DFT results

| compound | space group | system | theory | remark | result | measured |
|---|---|---|---|---|---|---|
| orthorhombic C2N2NbW3 | #25 | +1% (001) biaxial strain | r2SCAN | - | average volume per atom 10.7 Å³ per atom | - |
| jadeite (AlNaO6Si2) | #15 | - | PBE | - | average volume per atom 10.4 Å³ per atom | volume = 10.04 Å³/atom (204 K, diffraction) |
| orthorhombic As4Cs4GaV | #23 | -1.2% (010) biaxial strain | LDA | - | average DOS within approximately ±0.2 eV of the Fermi level 0.232 states/eV per atom; maximum site-projected spin moment 0.125 μB | - |
| AsSbSeTe2 | - | two-dimensional (2D) nanosheet, ε_biax = +1.5% in plane | PBE | - | E_vac − E_CBM 4.52 eV | - |
| fcc Al | - | - | PBEsol | - | average volume per atom 16.2 Å³ per atom | volume = 16.60 Å³/atom (diffraction) |
| monoclinic InN4SbSr2 | #12 | +1.5% (001) biaxial strain | PBE0@PBE | - | computed band gap E_g 1.96 eV | - |
| FeZnAsCl | Cm | +1.2% biaxial strain in the (001) plane | PBE+D3(BJ) | doubtful | average DOS within approximately ±0.4 eV of the Fermi level 0.727 states/eV per atom | - |
| cubic La2NiS6Ti | #225 | - | HSEsol | - | computed band gap E_g 0.00 eV | - |